Simulation summary

Task: estimate the bond-order (force field) result for cadmium telluride (uniaxial strain ε = -0.8% along [110]).
Answer: average volume per atom 34.0 Å3/atom
Experiment gives unstrained CdTe (F-43m) a volume of 34.01 Å³/atom (diffraction).